Simulation summary

Formula  Symmetry  System  Functional  Remark  Result  expt.
HfCrSb2  P-3m1  -1% biaxial strain in the (0001) plane  DFT-PBEsol  -  εzz (z normal to the (0001) plane) 1.325 %  -
Al1 B1 N3 Sc1  No. 156  -  HSEsol  -  calculated direct band gap 4.012 eV  -
Hf1 Mo1 N2  No. 187  -  LAK  -  mean density of states in a window of roughly ±0.2 eV centred on EF 0.411 states/eV per atom; average band velocity magnitude at EF 4.664 10⁵ m/s  -
HfSiTe (hafnium silicon telluride)  No. 129  -  DFT-PBE  -  mean density of states in a window of roughly ±0.2 eV centred on EF 0.173 states/eV per atom  -
C1 Hf1 N1 V1  No. 160  -  WC  -  cell volume per atom 10 Å3/atom  -
InGaPAs  P3m1  +2.4% biaxial strain in the (0001) plane, other dimensions held  DFT-PBEsol  -  ⟨dNN⟩ 2.503 Å; shortest As–X distance (X in the first shell) 2.473 Å; maximum distance from As to its first-shell neighbors 2.598 Å  -
delafossite copper(I) aluminate  No. 166  -1.6% biaxial strain in the (0001) plane  DFT-PBEsol  -  conduction-band effective mass 0.68 mₑ  -
Cu2 Ga1 In1 O4  No. 164  -  DFT-PBE  -  unit-cell edge length a 3.186 Å; unit cell dimension c 11.64 Å; mass density 6.092 g/cm³; ⟨dNN⟩ 1.922 Å; shortest Ga–X distance (X in the first shell) 2.075 Å; maximum distance from Ga to its first-shell neighbors 2.075 Å  -
Co4 Ge1 Si3  No. 146  -  DFT-PBE  -  unit-cell edge length a 6.336 Å; unit cell dimension c 7.818 Å; mass density 7.197 g/cm³; ⟨dNN⟩ 2.338 Å; shortest Si–X distance (X in the first shell) 2.326 Å; maximum distance from Si to its first-shell neighbors 2.805 Å  -
Pb2HfTiO6  P4mm  -  MACE-MPA-0 (machine-learned potential)  -  formation energy per atom -2.6 eV per atom  -
Al2 Ga1 In1 O6  No. 146  -1% biaxial strain in the (10-10) plane  PBE+D3(BJ)  -  conduction-band effective mass 0.28 mₑ  -
Ag1 In1 Sn1  No. 8  -  r2SCAN+rVV10  doubtful: it includes the strain energy of another functional's geometry  formation energy per atom 0.0 eV per atom  -
Hg1 S2 Sb1 Se1  -  atomically thin sheet, +0.8% biaxial strain in its plane  DFT-PBEsol  -  E_vac − E_VBM 5.9 eV  -
Cs2TaNbO6  P4/mmm  -  MACE-MPA-0+D3(BJ) (machine-learned potential)  -  bulk modulus B0 170 GPa  -
LuVAg  Fmm2  -  DFT-PBEsol  -  cell volume per atom 19 Å3/atom  -
rock-salt barium monotelluride  No. 225  -4.5% uniaxial strain along [111]  PET-OMat-S (machine-learned potential)  -  strain energy 7.918 meV/atom; longitudinal stress in uniaxial tension (+) or compression (−) -1.191 GPa  -
S1 Se1 Ta1  -  atomically thin sheet  DFT-PBE  -  mean density of states in a window of roughly ±0.2 eV centred on EF 0.569 states/eV per atom; average in-plane Young's modulus Y2D 83.67 N/m  -
FeSe  Cmme  +3% uniaxial strain along [010]  rev-vdW-DF2  -  total magnetic moment per atom 0.0 μB per atom  -
F3 N3 Pb2 Sn2  No. 47  -  DFT-PBE  without LO-TO splitting  highest-frequency Γ mode without LO–TO splitting 737 cm-1  -
C8 Ge1 Si7  No. 156  +0.75% shear strain between [1-100] and [0001]  DFT-PBEsol  -  calculated direct band gap 3.196 eV  -
NbZrSi2O8  I-4m2  +2.4% uniaxial strain along [001]  PET-OMat-S (machine-learned potential)  -  cell volume per atom 11 Å3/atom  -
Br3 Cs1 Cu2  No. 63  -  HSEsol  -  calculated energy band gap 3.4 eV  optical gap = 3.89 eV (powder, photoluminescence excitation peak at room temperature)
Ni1 Pt1 V1  No. 44  -1% uniaxial strain along [100]  MACE-MPA-0 (machine-learned potential)  -  strain energy 1.134 meV/atom; longitudinal stress in uniaxial tension (+) or compression (−) -2.819 GPa  -
t-hafnium dioxide  -  +2% uniaxial strain along [001]  DFT-PBEsol  -  cell volume per atom 11 Å3/atom  unstrained HfO2 (P21/c): volume = 11.53 Å³/atom (diffraction)